Computed values

Formula & Symmetry & Case & Functional & Remark & Result & experimental value \\
\hline
K2EuSiSe5 & P21/c & - & optB88-vdW & in its own antiferromagnetic order & magnetic moment 0.00 μB/atom & - \\
La$_{3}$Si$_{2}$ & P4/mbm & - & r2SCAN & - & volume 28.3 Å³/atom & - \\
LaAl & Cmcm & - & r2SCAN & - & lattice constant a 9.461 Å; lattice constant b 7.787 Å; lattice constant c 5.762 Å & - \\
chalcopyrite CuInS2 & I-42d & - & LDA & without LO-TO splitting & highest zone-center phonon 331 cm-1 & highest zone-centre phonon = 328 cm⁻¹ (infrared spectroscopy) \\
Ba4B11O20F & Cmc21 & - & r2SCAN0 & - & computed least direct gap 7.78 eV & - \\
Br$_{2}$Hg$_{3}$Se$_{2}$ & C2/m & - & PBEsol & - & volume 28.9 Å³/atom & volume = 28.79 Å³/atom (diffraction) \\
rubidium carbonate & P2$_{1}$/c & - & MACE-MPA-0 (a learned potential that was trained on PBE), at its own relaxed structure and not DFT's & - & volume 19.3 Å³/atom & volume = 17.97 Å³/atom (diffraction) \\
manganese bismuth telluride & R$\bar{3}$m & - & AM05 & - & volume 31.2 Å³/atom & volume = 31.69 Å³/atom (diffraction) \\
BaFeO$_{10}$Si$_{4}$ & P4/ncc & - & BEEF-vdW & - & magnetic moment 0.25 μB/atom & - \\
skutterudite cobalt triarsenide & - & - & optB86b-vdW & - & lattice constant a 8.216 Å & a = 8.2 Å (skutterudite) \\
EuOs4Sb12 & Im-3 & - & PBE & - & formation energy -0.13 eV/atom & - \\
Cs2Hg3I8 & Cm & on the r2SCAN+rVV10 structure & PBE0 & it relaxed far from the starting structure & computed least direct gap 3.28 eV & - \\
RhTi & P4/mmm & - & PBE0 & - & spin moment of Ti 0.23 μB & - \\
NaP$_{2}$S$_{6}$Sm & P2$_{1}$/c & on the r2SCAN structure & DD-r2SCANH & 4f levels left out & computed least direct gap 4.47 eV & - \\
beta-CdTeO3 & Pnma & - & vdW-DF2 & - & lattice constant a 7.787 Å; lattice constant b 14.958 Å; lattice constant c 11.439 Å & a = 7.458, b = 14.522, c = 11.046 Å (293 K, diffraction, on the paper's own axes) \\
orthorhombic silver(I) chromate & - & - & LAK & - & volume 14.4 Å³/atom & volume = 13.99 Å³/atom (diffraction) \\